Calculated properties

With r²SCAN, we obtain for Lu$_2$TcO$_5$ [C2/m, monoclinic] an average volume per atom of 12.7 Å^3/atom. Calculations on Cs$_3$CuPb$_2$Ge$_2$ [Pmmn, orthorhombic] with r2SCAN+rVV10 yield an average volume per atom of 37.8 Å^3/atom. Calculations on Na$_2$MnP [P4/nmm, tetragonal] with r²SCAN yield an average volume per atom of 22.9 Å^3/atom. Calculations on Ba$_3$FeTa$_2$O$_9$ [P$\bar{3}$m1, trigonal] with r2SCAN+U yield an average volume per atom of 13.9 Å^3/atom. Calculations on LiYSbH [P$\bar{6}$m2, hexagonal] with PBE yield an average volume per atom of 17.0 Å^3/atom. Calculations on BiCdO2I [I4mm] with r²SCAN yield an average volume per atom of 20.9 Å^3/atom. With r2SCAN+U, we obtain for cubic Rb$_2$KFeF$_6$ an average volume per atom of 17.5 Å^3/atom. When it is measured, the volume is 17.44 Å³/atom (293 K, diffraction). With HSE06, we obtain for Mg$_2$VO$_3$ [P$\bar{3}$m1, trigonal] an average volume per atom of 9.5 Å^3/atom. Calculations on potassium borofluoride [P$\bar{4}$3m, cubic] with HSE06 yield an average volume per atom of 16.4 Å^3/atom. In the lab, KBF4 (Pnma) shows a volume of 13.90 Å³/atom (diffraction). Calculations on Y$_2$MnO$_4$(AsO$_4$) [I$\bar{4}$m2, tetragonal] with r2SCAN+U yield an average volume per atom of 13.1 Å^3/atom. Calculations on Eu2AsI [R-3m] with r2SCAN+rVV10 yield an average volume per atom of 32.3 Å^3/atom. Calculations on Pd$_4$O$_3$Cl$_2$ [I$\bar{4}$m2, tetragonal] with r2SCAN+rVV10 yield an average volume per atom of 15.3 Å^3/atom. Calculations on Ba$_2$BiScO$_6$ [Fm$\bar{3}$m, cubic] with r²SCAN yield an average volume per atom of 14.7 Å^3/atom. With r2SCAN+rVV10, we obtain for europium(II) carbodiimide [R$\bar{3}$m, rhombohedral] an average volume per atom of 16.3 Å^3/atom. Calculations on Li3RhGe [R3m] with PBEsol yield an average volume per atom of 13.7 Å^3/atom. Calculations on ZnSiTe$_3$ [C2/m, monoclinic] with vdW-DF3-opt2 yield an average volume per atom of 31.8 Å^3/atom. With r²SCAN, we obtain for SrBiO$_3$ [P2$_1$/c, monoclinic] an average volume per atom of 15.5 Å^3/atom. Measurements on it find a volume of 15.38 Å³/atom (diffraction). Calculations on Tl$_3$AuTeO$_5$ [P$\bar{1}$, triclinic] with r2SCAN+rVV10 yield an average volume per atom of 17.1 Å^3/atom. Calculations on niobium dioxide fluoride [P3$_1$21, trigonal] (no spin) with r2SCAN+rVV10 yield an average volume per atom of 14.9 Å^3/atom. With r²SCAN, we obtain for Zr$_5$CuSi$_3$ [P6$_3$/mcm, hexagonal] an average volume per atom of 18.2 Å^3/atom. With r²SCAN, we obtain for LuHf$_2$TaO$_8$ [P2/c, monoclinic] an average volume per atom of 11.5 Å^3/atom. With r²SCAN, we obtain for LaRhPtAl [Cmcm] an average volume per atom of 20.2 Å^3/atom. With PBE, we obtain for EuIrBi [Pnma, orthorhombic] an average volume per atom of 24.2 Å^3/atom. With r²SCAN, we obtain for NaCrGe$_2$O$_6$ pyroxene an average volume per atom of 11.4 Å^3/atom. When it is measured, the volume is 11.41 Å³/atom (295 K, diffraction). With r²SCAN, we obtain for Ba$_3$Pd$_2$O$_7$ [I4/mmm, tetragonal] an average volume per atom of 14.6 Å^3/atom. Calculations on La$_2$BiI [R$\bar{3}$m, rhombohedral] with r²SCAN yield an average volume per atom of 41.4 Å^3/atom. Calculations on high-temperature cubic rubidium perchlorate with rev-vdW-DF2 yield an average volume per atom of 18.4 Å^3/atom. Experimentally, it has a volume of 18.65 Å³/atom (diffraction). Calculations on V$_3$SiO$_6$ [P$\bar{1}$, triclinic] with r2SCAN+U yield an average volume per atom of 9.6 Å^3/atom. Calculations on YBCO (Ba2YCu3O7) with PBE yield an average volume per atom of 13.6 Å^3/atom. Measurements on Ba2YCu3O7 (Pmmm) find a volume of 13.33 Å³/atom (diffraction). Calculations on CaUN$_2$ [I4$_1$/amd, tetragonal] with PBE yield an average volume per atom of 14.9 Å^3/atom. Calculations on molybdenum(III) fluoride [Cmmm, orthorhombic] with r2SCAN+U yield an average volume per atom of 18.2 Å^3/atom. In experiments on MoF3 (Pm-3m), the volume is 14.81 Å³/atom (diffraction). Calculations on KPd$_3$Br$_7$ [P2, monoclinic] with r2SCAN+rVV10 yield an average volume per atom of 29.3 Å^3/atom.